FeCl2 (R-3m): calculated and measured properties

### Lattice constant a
| source | value | notes |
|---|---|---|
| rev-vdW-DF2 | 3.471 Å | calculated |
| lab | 3.593 Å | lawrencite, 298 K, X-ray diffraction |
| lab | 3.6 Å | - |
| lab | 3.578 Å | lawrencite |

### Cohesive energy
| source | value | notes |
|---|---|---|
| r2SCAN+rVV10 | 3.66 eV/atom | calculated |
| lab | 234 kcal/mol, or 3.38 eV per atom | 298 K |

### Volume
| source | value | notes |
|---|---|---|
| optB88-vdW | 20.97 Å³/atom | calculated |
| LDA | 18.74 Å³/atom | calculated |
| rev-vdW-DF2 | 20.33 Å³/atom | calculated |
| vdW-DF2 | 22.9 Å³/atom | calculated |
| r2SCAN+rVV10 | 20.57 Å³/atom | calculated |
| lab | 21.91 Å³/atom | diffraction |